Within DFT (PBE), Ni1 Pt1 Ru2 (P4mm) is found to have a lattice parameter a of 2.697 angstrom, a unit-cell edge length c of 7.464 angstrom, a volumetric mass density of 13.95 g/cc, an average nearest-neighbor distance ⟨dNN⟩ of 2.629 angstrom and a closest atom–atom distance of 2.611 angstrom.
Within DFT-LDA, a (110)-oriented Hf1 Ti2 surface (C2/m) (8.6 Å thick layer) is found to have an average nearest-neighbor distance ⟨dNN⟩ of 2.732 angstrom, a slab thickness d between the centres of the outermost atoms of 7.590 angstrom and a closest atom–atom distance of 2.665 angstrom.
A neutral Os vacancy in orthorhombic OsB2 (Pmmn) (24-atom cell, B-rich) was studied in r2SCAN meta-GGA, where its formation energy E_f equals 2.6 eV.
Within DFT (PBE), a neutral O vacancy in corundum-type In2O3 (R-3c) (30-atom cell) is found to have a mean outward NN displacement Δr around the defect of -0.059 angstrom and a maximum host-atom displacement of 0.219 angstrom.
Cu2 Ga2 S3 Se1 (I4/mmm) was studied in r2SCAN meta-GGA, where its cell volume per atom equals 16 A^3/atom.
Neutral Zr_i in ordered Hf0.75Zr0.25O2 (I-42m) (pure-element reservoirs, 24-atom supercell) was studied in LAK (remark: doubtful: it includes the strain energy of another functional's geometry), where its formation energy E_f equals 5.5 eV.
Hg_Al in Al2 Ga1 Li3 O6 (C2/m) (sublattice concentration 1/6) was studied in DFT (PBEsol), where its total spin magnetic moment of the cell equals 1 μB and its max. atomic spin moment ms equals 0.219 μB.
Within DFT (PBE), a (11-20)-oriented Ir1 Ru1 surface (P-6m2) (6.8 Å thick layer) is found to have an average nearest-neighbor distance ⟨dNN⟩ of 2.600 angstrom, a slab thickness d between the centres of the outermost atoms of 5.199 angstrom and a closest atom–atom distance of 2.595 angstrom.
Within HSE03, a 2D sheet of 1T-stannic selenide (P-3m1) (number of layers: 1) is found to have an E_vac − E_CBM of 5.2 eV. Experiment gives SnSe2 (P-3m1) an electron affinity of 5.18 eV (n-type).
Within revTPSS, a 2D sheet of ordered Si0.5Ge0.5C (remark: doubtful: it includes the strain energy of another functional's geometry) is found to have an enthalpy of mixing from the two-dimensional end members SiC and GeC of the same structure type of 3.677 meV per atom.
The (010) surface of CaZrGa2Pb2 (Amm2) (8.7 Å film) was studied in DFT-LDA, where its computed band-gap energy equals 0.0 eV.
ordered Nb0.75Ta0.25Al2 (Cm) was studied in DFT (PBEsol), where its cell volume per atom equals 16 A^3/atom.
Within LAK, a (001)-oriented lithium iodide surface (Fm-3m) (14.8 Å thick layer) is found to have a computed band-gap energy of 5.2 eV. In the lab, bulk LiI (Fm-3m) shows an optical gap of 5.94 eV (lowest exciton peak).
P_N (site 1 of 2) in C1 N2 Ta3 (Cm) (sublattice concentration 1/12) was studied in DFT (PBEsol), where its lattice parameter a equals 7.742 angstrom, its cell parameter along the b axis equals 2.984 angstrom, its unit-cell edge length c equals 5.916 angstrom, its mean dopant–neighbour distance over the 6 closest atoms equals 2.356 angstrom and its ΔV_atom/V_atom equals 2.700 %.
Within PET-OMAD-S (machine-learned potential), a (110)-oriented ordered Sc0.8Al0.2N surface (I4/m) (9.8 Å thick layer) is found to have a surface energy of 2.1 J m-2.
Mg1 Si4 Zr3 (Imm2) was studied in rVV10, where its computed band-gap energy equals 0.0 eV.
TaNbC2 (P4/mmm) was studied in PET-OMat-S (machine-learned potential), where its bulk elastic modulus equals 301 GPa.
Within r2SCAN+D3(BJ), ordered Mo0.25W0.75S2 (R3m) is found to have an electron effective mass of 0.64 mₑ.
Within HSE06@PBE, neutral Vac_Be in alpha-beryllium dichloride (Ibam) (supercell of 30 atoms) is found to have a computed largest gap near EF of 5.887 eV, a computed energy gap between occupied and unoccupied states of 1.976 eV, a total spin magnetic moment of the cell of 2 μB and a max. atomic spin moment ms of 0.226 μB.
Within DFT (PBE), Zr3TiN2 (Amm2) is found to have a lattice parameter a of 3.242 angstrom, a cell parameter along the b axis of 7.677 angstrom and a unit-cell edge length c of 7.349 angstrom.
a (110)-oriented C1 N1 Nb1 Ti1 surface (P4/mmm) (8.7 Å thick layer) was studied in DFT (PBEsol), where its average nearest-neighbor distance ⟨dNN⟩ equals 2.075 angstrom, its slab thickness d between the centres of the outermost atoms equals 6.737 angstrom and its closest atom–atom distance equals 1.980 angstrom.
Pb_Sb (3-fold site) in Sb2 Se2 Sn1 Te2 (R3m) (12.5% Pb-doped) was studied in r2SCAN meta-GGA, where its computed energy gap between occupied and unoccupied states equals 0.000 eV.
Al3 As3 Ga1 Sb1 (R3m) was studied in PET-OMAD-S (machine-learned potential), where its bulk elastic modulus equals 61 GPa.
Within DFT (PBE), HfGeZrTiO8 (P2) is found to have a cell volume per atom of 13 A^3/atom.
Within WC, pyrite palladium diselenide is found to have a density of states N(E) averaged over approximately EF ± 0.4 eV of 0.558 states/eV per atom.
a (100)-oriented disilver selenide surface (Cmcm) (6.8 Å thick layer) was studied in DFT-LDA, where its average nearest-neighbor distance ⟨dNN⟩ equals 2.523 angstrom, its slab thickness d between the centres of the outermost atoms equals 5.121 angstrom and its closest atom–atom distance equals 2.485 angstrom.
A neutral Sb vacancy in CuAl2-type CrSb2 (I4/mcm) (24-atom cell, Cr-rich) was studied in PET-OMat-S (machine-learned potential), where its formation energy E_f equals 1.4 eV.
Within HSE06 hybrid DFT, CdZnS2 (P63mc) is found to have a computed band-gap energy of 2.4 eV.
Within DFT-LDA, the (001) surface of NiB (Cmcm) (5.9 Å film) is found to have a surface energy of 3.1 J m-2.
Neutral B_Si in B1 Si2 Ti6 (P-62m) (supercell of 27 atoms) was studied in DFT-LDA, where its density of states N(E) averaged over approximately EF ± 0.4 eV equals 0.809 states/eV per atom.
Na2 Nb1 S6 Ta1 (R3) was studied in DFT (PBE), where its reciprocal of the direction-averaged inverse hole effective mass equals 0.927 mₑ.
Within DFT (PBEsol), neutral Hf_Zr in ordered Hf0.5Zr0.5N (P-6m2) (supercell of 36 atoms) is found to have a mean outward NN displacement Δr around the defect of -0.019 angstrom and a maximum host-atom displacement of 0.020 angstrom.